{"compound": "monoclinic Ti8CN3", "space_group": "P2/m", "system": "+1.5% uniaxial strain along [010]", "method": "PBEsol", "volume [Å^3/atom]": 12.3}
{"compound": "Li4TeSeO8", "space_group": "Amm2", "system": "-1.5% biaxial strain in the (001) plane", "method": "MACE-MPA-0+D3(BJ) (machine-learned potential)", "volume [Å^3/atom]": 11.2}
{"compound": "HfZr3S8", "space_group": "P-4m2", "method": "PBE", "volume [Å^3/atom]": 20.8}
{"compound": "Pb2ZrRuO6", "space_group": "P4mm", "method": "PBE", "volume [Å^3/atom]": 13.8}
{"compound": "trigonal GaAlNP", "space_group": "P3m1", "method": "LDA", "volume [Å^3/atom]": 14.9}
{"compound": "orthorhombic CuGaSTe", "space_group": "Aem2", "method": "PBE", "volume [Å^3/atom]": 24.1}
{"compound": "tetragonal Cd4CI4", "space_group": "I4/mmm", "method": "PBE", "volume [Å^3/atom]": 26.8}
{"compound": "KMgSb", "space_group": "P4/nmm", "system": "-3% biaxial strain in the (110) plane", "experiment": "unstrained KMgSb (P4/nmm): volume = 31.65 Å³/atom (diffraction)", "method": "LDA", "volume [Å^3/atom]": 28.6}